Compound; Space group; System; Method; Result; observed
Pd5Ge2; P4/mmm; -; r2SCAN; ΔE_f -0.42 eV per atom; -
monoclinic V4Al2O9 (112); C2/c; -; r2SCAN+U; energy of adsorption E_ad of H bound to an anion -0.10 eV; -
hexagonal SnPt2Si2; P6_3/mmc; -; r2SCAN; V/N 17.6 Å3/atom; -
orthorhombic GaY3O (010); Cmcm; -; RPBE; E_ad of H using RPBE -0.92 eV; -
Hf4TiN5; R-3m; neutral N vacancy; r2SCAN; "vacancy formation energy of the most electronegative element 3.22 eV; total magnetic moment change ΔM upon vacancy formation 0.00 Bohr magnetons"; -
monoclinic Nb4Ag2O11; Cc; -; an optimally tuned hybrid (PBE-based); "tuned fraction of short-range exact exchange 45.7 %; Wannier spread Ω of the orbital used for tuning 0.70 Å²"; -
orthorhombic GaLa2N; Cmcm; -; HSE06; calculated band-gap energy 0.00 eV; -
hexagonal NbP (niobium phosphide); P-6m2; (10-11) surface plane; RPBE; E_ad of C using RPBE 2.13 eV; -
tetragonal AlGd3O (001); P4/mbm; -; RPBE; E_ad of H using RPBE -0.92 eV; -
monoclinic RuSi2; C2/m; face: (2 0 -1); a learned potential, on slabs that it relaxed and DFT didn't; "area-weighted surface energy of the Wulff shape (MLIP-relaxed slabs, no DFT relaxation) 2.24 J m-2; percentage area of the dominant form in the equilibrium habit, from slabs optimised with a machine-learned interatomic potential and not DFT 14.2 %; flatness of the Wulff construction from slabs optimized with a machine-learned interatomic potential and not with DFT 1; elongation of the equilibrium crystal shape from slabs relaxed with a machine-learned potential rather than DFT 1.07; sphericity of the equilibrium crystal shape from slabs relaxed with a machine-learning potential rather than DFT 0.97; fraction of the equilibrium crystal shape covered by {20−1} faces, from slabs relaxed with a machine-learning potential and not with DFT 5 %"; -
AgAsO3; C2/c; -; r2SCAN; ε_elec from r2SCAN 3.90; -
tetragonal Bi2O2Se (bismuth oxyselenide); I4/mmm; -; r2SCAN; "electron DOS mass 0.21 m_e; valence-band DOS effective mass 4.25 m_e; r2SCAN-calculated average m_h* 0.73 m_e; closest approach in energy of the next band to the lowest conduction band in the vicinity of the CBM 3.69 eV; lightest principal electron mass 0.15 m_e; effective electron mass m_n* in the direction of largest mass 0.40 m_e"; hole mass 2.41 m_e (single crystal, longitudinal, ARPES), electron mass 0.17 m_e (tetragonal anti-ThCr2Si2 type, single crystal, in the basal plane, Shubnikov-de Haas)